DFT results

compound & symmetry & case & theory & remark & mean atomic volume [Å^3/atom] & lab value \\
\hline
lead gallium telluride (Pb2Ga2Te5) & Cm & - & SevenNet-l3i5 (machine-learned potential) & - & 36.2 & - \\
copper thallium selenide (Cu2TlSe2) & I4/mmm & - & r²SCAN & - & 21.3 & - \\
ZrTiO4 & Pmmm & -1% uniaxial strain along [001] & rigid-ion Morse (force field) & - & 11.7 & - \\
cobalt palladium silicide (Co2PdSi6) & P-3m1 & - & PET-OMat-S (machine-learned potential) & - & 13.9 & - \\
titanium zirconium carbide (Ti2ZrC3) & I4/mmm & - & GGA-PBEsol & - & 11.0 & - \\
2H-CuAlO2 & P63/mmc & +2% equibiaxial strain in (0001) & CHGNet 0.3.0 (machine-learned potential) & - & 10.5 & unstrained CuAlO2 (P63/mmc): volume = 9.99 Å³/atom (diffraction) \\
ZrSi2O6 & C222 & at p = 3 GPa & GGA-PBEsol & - & 16.7 & - \\
ordered Ag2S0.5Se0.5 & Amm2 & - & r²SCAN & doubtful: it relaxed to a cell whose proportions differ from the given one's by over 8% & 21.5 & - \\